Computed values

Formula	Symmetry	Case	lab value	Theory	Remark	Volume [Å³/atom]
O6 Sr2 Ti1 Zr1	Fm-3m	-	-	MACE-MPA-0 (machine-learned potential)	-	13.5
aluminium	-	-	volume 16.60 Å³/atom (diffraction)	r2SCAN	-	15.9
Cd1 O6 Sc2 Sn1	P-6m2	-	-	MACE-MPA-0 (machine-learned potential)	-	13.6
InBSb2	P3m1	-	-	PBE+D3(BJ)	-	25.7
BFN	P4/mmm	at 7.5 GPa	-	PBEsol	doubtful	12.2
B5 In3 N8	P3m1	-	-	PBE+D3(BJ)	-	11.4
ScSn2BiO6	Imm2	-3% biaxial strain in the (001) plane	-	PBE	-	15.2
Al1 Ga1 In6 N8	Pm	at 9 GPa	-	GFN1-xTB (tight binding)	-	14.7
Na3Cl2Br	I4/mmm	-	-	PW91	-	24.8
orthorhombic LaBCO	-	-	-	PET-OMAD-S (machine-learned potential)	-	13.6
Hg1 Mn2 Te3	I-4m2	spins alternating (100) planes	-	PBE	-	33.5
cubic cesium tin(IV) bromide	-	-	-	r2SCAN	-	36.7
Mg1 O2 Zn1	Cm	+0.75% uniaxial strain along [100]	-	PBE	-	12.3
Al1 Ga2 In2 N5	R3m	+2% uniaxial strain along [11-20]	-	PET-OMat-S (machine-learned potential)	-	10.9
C1 In1 N2 Ti2	Cm	-	-	PET-OMat-S (machine-learned potential)	-	11.0
N11 Sc3 Si6	P4bm	-	-	PBEsol	-	11.3